First-principles data

Lu3ScS4 (space group Pm-3m) by PBE (remark: doubtful) => density of states within about 0.2 eV of the Fermi level 0.433 states/eV per atom
cubic IrMo2 (space group Fm-3m) by MACE-MPA-0 (machine-learned potential) => energy of formation 0.54 eV per atom
SnPbO2, two-dimensional crystal by MS2 => ionization potential 4.81 eV
orthorhombic Hg2Cd2SeSTe2 (space group Pmm2), -2.25% biaxial strain in the (010) plane, other dimensions held by Stillinger-Weber (force field) => energy relative to the unstrained cell 10.44 meV/atom, mean in-plane stress, positive in tension -2.577 GPa
CsCl-type ZrNi by PBE => energy of formation -0.37 eV per atom [experiment: ZrNi (Cmcm): formation enthalpy -97.1 kJ/mol (powder, calorimetry)]
WC-type tungsten mononitride, -1% uniaxial strain along [1-100] by PET-OMat-S (machine-learned potential) => volume 10.3 Å³ per atom [experiment: unstrained WN (P-6m2): volume 10.23 Å³/atom (diffraction)]
orthorhombic BiInF4 (space group Cmmm) by PBEsol => bulk modulus 30 GPa
monoclinic Al2FeB6 (space group C2/m) by r²SCAN => net moment 0.28 μB per atom
beta-molybdenum digermanide, +1.2% shear strain between [100] and [001] by PBE => density of states within about 0.2 eV of the Fermi level 0.255 states/eV per atom, mean Fermi velocity 3.879 10⁵ m/s, energy relative to the unstrained cell 0.972 meV/atom, shear stress 1.683 GPa
Al5PAs2Sb2 (space group Imm2) by SevenNet-l3i5 (machine-learned potential) => lowest optical phonon at the zone centre (negative if imaginary) 60.34 cm⁻¹
cubic NiVSi (space group F-43m) by r²SCAN => density of states within about 0.2 eV of the Fermi level 1.139 states/eV per atom, mean Fermi velocity 1.447 10⁵ m/s, spin polarisation near the Fermi level 97.04 %, largest spin moment on one atom 0.989 μB
molybdenum diselenide, two-dimensional crystal, +2% uniaxial strain in its plane, at right angles to a shortest lattice vector by GFN1-xTB (tight binding) => energy relative to the unstrained cell 2.880 meV/atom, uniaxial stress, positive in tension 1.379 N/m
hexagonal gallium(II) sulfide (space group P-6m2) by PBE+D3(BJ) => volume 21.7 Å³ per atom [experiment: GaS (P63/mmc): volume 21.57 Å³/atom (diffraction)]
monoclinic AlCuLa4O8 (space group C2/m) by SevenNet-0 (machine-learned potential) => energy of formation -2.97 eV per atom
orthorhombic calcium magnesium silicide (space group Pnma), +2.4% uniaxial strain along [001] by PBE => volume 23.2 Å³ per atom [experiment: unstrained CaMgSi (Pnma): volume 22.68 Å³/atom (100 K, diffraction)]
trigonal Al2B2N3P (space group P3m1) by PBEsol => volume 9.8 Å³ per atom